Calculated properties

Crystal	Symmetry	Theory	R2SCAN gap without the coupling [eV]	expt.
La2Bi4O9	P-3c1	r2SCAN	2.47	-
antimony trifluoride (SbF3)	C2/m	r2SCAN	4.55	SbF3 (Ama2): optical gap = 4.3 eV (UV-vis-NIR absorption edge)
O7Sn2Sr3	Cmcm	r2SCAN	3.14	-
Ba4Ta2O9	P63/m	r2SCAN	4.59	-
Pb7Br2F12	P-6	r2SCAN	4.53	-
O9P3Rh	P-1	r2SCAN	2.44	-
CsKNa2S2	P4mm	r2SCAN	2.97	-
K2CuAuCl6	I4/mmm	r2SCAN	0.10	-